Computed values

Q: What does r²SCAN give for Ta3Bi2S6 (space group P63/mcm, no. 193)?
A: The root-mean-square Fermi speed ⟨v_F²⟩^(1/2) is 4.28 10⁵ m/s, the plasma frequency for light polarized along a is 2.54 eV, the ω_p (E ∥ b) is 2.54 eV and the plasma energy along the c direction is 2.35 eV.

Task: estimate the r²SCAN result for Sc2MgN (space group P63/mmc).
Answer: theoretical density 2.99 g/cm3, energy relative to competing phases 49 meV atom⁻¹, cohesive energy 4.70 eV/atom and density of states at the Fermi level 0.51 per eV per atom

Q: What does r2SCAN+U give for FeTe6O13 (space group R-3)?
A: The ΔE_f is -1.21 eV/atom.

Task: estimate the r²SCAN result for Sc2CdO2 (space group I4/mmm, no. 139).
Answer: modulus of elasticity in shear 45 GPa and E 116 GPa

Task: estimate the optB88-vdW result for ScBiTe3 (space group R3m, no. 160).
Answer: theoretical density 6.46 g/cm3 and energy relative to competing phases 23 meV atom⁻¹

Task: estimate the r²SCAN result for the (1 1 1) surface of double perovskite In2MnNiO6.
Answer: surface energy σ 1.31 J/m^2

Task: estimate the r²SCAN result for MgCdZn2S4 (space group I-42m).
Answer: theoretical density 3.79 g/cm3, energy relative to competing phases 25 meV atom⁻¹ and cohesive energy 3.28 eV/atom

Q: What does an independent-particle absorption spectrum (r2SCAN, shifted to HSE06's gap) give for orthorhombic Mo3In2O12 (gap: HSE06, wavelength: 589, thickness: 500)?
A: The calculated absorption onset relative to the band gap is 0.07 eV, the real part of the complex refractive index at 589 nm is 1.83 and the birefringence at 589 nm is 0.007.

Q: What does HSE give for Gd6WO12 (space group R-3)?
A: The calculated min. direct gap is 4.45 eV.

Q: What does r²SCAN give for delafossite ScCuO2 (space group R-3m, no. 166)?
A: The lattice thermal conductivity along the a axis at 300 K from the Boltzmann transport equation with r2SCAN is 19.24 W/m·K, the r2SCAN lattice thermal conductivity κ_L in the b direction at 300 K from the phonon Boltzmann equation is 19.24 W/m·K, the c-axis lattice thermal conductivity at 300 K from the Boltzmann transport equation with r2SCAN is 28.85 W/m·K, the Λ at κ_cum/κ_L = 0.5 (r2SCAN phonon BTE, 300 K) is 70.8 nm, the average lattice thermal conductivity κ_L at 300 K without isotope scattering (Boltzmann transport equation, r2SCAN) is 22.89 W/m·K and the fractional four-phonon contribution to the inverse lifetime of heat-carrying phonons at 300 K from Boltzmann transport theory at the r2SCAN level is 19.0 %.

Task: estimate the r2SCAN+rVV10 result for the (5 2 0) surface of PtSrSi (space group P213, no. 198).
Answer: surface energy σ 1.37 J/m^2

Q: What does r²SCAN give for the (2 0 -1) surface of Cu3SrAs2 (space group C2/m, no. 12)?
A: The surface energy σ is 0.66 J/m^2.

Measurements on ZnCa2N2 (I4/mmm) find a formation enthalpy of -378.9 kJ/mol (powder, high-temperature oxide melt drop solution calorimetry).
Q: What does r²SCAN give for ZnCa2N2 (space group I4/mmm, no. 139)?
A: The ΔE_f is -0.87 eV/atom.

Task: estimate the r2SCAN+rVV10 result for Cd5Te4S (space group Imm2, no. 44).
Answer: volume per atom 32.4 Å3/atom

Task: estimate the HSE result for MgSrBaTeO6 (space group F-43m, no. 216).
Answer: calculated min. direct gap 4.34 eV, theoretical density 6.08 g/cm3 and energy relative to competing phases 10 meV atom⁻¹

Task: estimate the r2SCAN+rVV10 result for the (0 1 0) surface of Rb2SiP2 (space group Ibam, no. 72).
Answer: surface energy σ 0.26 J/m^2

Q: What does r2SCAN+U give for VIn3O6 (space group Ia-3, no. 206) (temperature: 300)?
A: The Γ_4ph/Γ_total of heat-carrying phonons at 300 K (r2SCAN+U, BTE) is 1.9 % and the phonon mean free path at 50% cumulative lattice thermal conductivity at 300 K (BTE, r2SCAN+U) is 6.2 nm.

Task: estimate the HSE result for BaGd2O4 (space group Pnma).
Answer: calculated electronic band gap 4.68 eV

Task: estimate the vdW-DF-cx result for As2OS2 (space group P4/nmm).
Answer: net magnetic moment μ 0.00 μB/atom

Task: estimate the HSE result for Mg3SeS2 (space group C2/c, no. 15).
Answer: calculated electronic band gap 3.34 eV

Task: estimate the phonons at Γ and the response to a field (r2SCAN) result for La2SrO4 (space group Fd-3m, no. 227).
Answer: zero-frequency dielectric constant ε(0) given to AMSET 16.8 and effective POP energy 59 meV

Task: estimate the r2SCAN+rVV10 result for SnYGe (space group Cmcm, no. 63).
Answer: ΔE_f -0.72 eV/atom

Task: estimate the r²SCAN result for the (02-21) surface of CoFe (space group R-3m, no. 166).
Answer: work function 4.57 eV

Q: What does r²SCAN give for SnPb4S5 (space group R-3m, no. 166)?
A: The volume per atom is 26.2 Å3/atom.